crystal & symmetry & system & theory & remark & volume [Å³ per atom] & expt. \\
\hline
rhombohedral SnZn$_{2}$SiO$_{6}$ & R3, rhombohedral & +3.6% isotropic strain within the (11-20) plane & DFT-PBEsol & - & 10 & - \\
monoclinic NbTa$_{3}$As$_{4}$Se$_{4}$ & Pm, monoclinic & - & DFT-PBEsol & - & 19 & - \\
monoclinic LiC$_{2}$Se$_{2}$ & C2/m, monoclinic & - & DFT-HSE06 & - & 22 & - \\
LiAgPtSn & F-43m & - & DFT-PBEsol & - & 16 & - \\
orthorhombic La-Mg compound LaMg & Cmcm, orthorhombic & - & DFT-HSE06 & doubtful: it relaxed to a cell whose proportions differ from the given one's by over 8% & 33 & LaMg (Pm-3m): volume 31.05 Å³/atom (diffraction) \\
cubic Sr-Au compound SrAu$_{5}$ & F-43m, cubic & - & DFT (LDA) & - & 19 & SrAu5 (P6/mmm): volume 21.10 Å³/atom (diffraction) \\
Sc3GaN4 & Pmmm & - & DFT-r2SCAN & - & 11 & - \\
rhombohedral Hf-Nb-Mo compound HfNbMo$_{3}$ & R3m, rhombohedral & - & DFT-HSE06 & - & 17 & - \\
rhombohedral Al$_{2}$In$_{2}$P$_{3}$Sb & R3m, rhombohedral & -1% isotropic strain within the (11-20) plane & PET-OMat-S (machine-learned potential) & - & 25 & - \\
orthorhombic Mg-Sc-In-Al compound MgScInAl & Pmmm, orthorhombic & - & DFT-r2SCAN & - & 20 & - \\
hexagonal molybdenum nitride (MoN$_{2}$) & P-6m2, hexagonal & +0.75% isotropic strain within the (0001) plane & DFT-PBEsol & - & 9 & - \\
monoclinic Ga$_{3}$Cd$_{3}$Sb$_{3}$SeS$_{2}$ & Cm, monoclinic & - & DFT-PBEsol & - & 27 & - \\